{"formula": "RbTaP2O8", "sg": "C2/m", "xc": "hybrid DFT (HSE06)", "ΔEf [eV per atom]": -2.6}
{"formula": "orthorhombic Pb₅Se₇Sn₂", "sg": "Immm", "case": "ordering with Immm symmetry, 29% of pairs unlike", "xc": "DFT (r2SCAN)", "ΔEf [eV per atom]": -0.6}
{"formula": "InPbTe2", "sg": "P4/mmm", "xc": "SevenNet-0 (machine-learned potential)", "arithmetic mean of the Voigt and Reuss shear moduli [GPa]": 18.93, "polycrystalline Young's modulus (Hill) [GPa]": 48.69, "elastic stiffness c11 [GPa]": 60.88, "elastic stiffness c12 [GPa]": 39.46, "elastic stiffness c13 [GPa]": 12.53, "elastic stiffness c33 [GPa]": 90.62}
{"formula": "CoB2SnO6", "sg": "R-3", "xc": "DFT (r2SCAN)", "a [Å]": 4.732, "cell length c [Å]": 14.88, "theoretical density [g/cm³]": 5.098, "average distance from each atom to its closest neighbor [Å]": 1.521, "measured": "a = 4.723, c = 14.911 Å (300 K, powder X-ray diffraction)"}
{"formula": "orthorhombic Ga₆MnRh₅", "sg": "Immm", "xc": "PET-OMat-S (machine-learned potential)", "arithmetic mean of the Voigt and Reuss shear moduli [GPa]": 64.28, "polycrystalline Young's modulus (Hill) [GPa]": 172.1, "νH": 0.339, "speed of sound (longitudinal, polycrystalline) [km s⁻¹]": 5.143, "polycrystalline transverse sound velocity [km s⁻¹]": 2.539, "ΘD (elastic) [K]": 354.6}
{"formula": "rhombohedral CdLaSSb", "sg": "R3̄m", "xc": "MACE-MPA-0 (machine-learned potential)", "bulk modulus K [GPa]": 47}
{"formula": "cubic InIr₂Sc", "sg": "Fm3̄m", "xc": "DFT (r2SCAN)", "ΔEf [eV per atom]": -0.8}
{"formula": "cubic AlGaNb₆", "sg": "Pm3̄", "xc": "AM05", "DOS near EF (about ±0.2 eV) [states/eV per atom]": 1.480}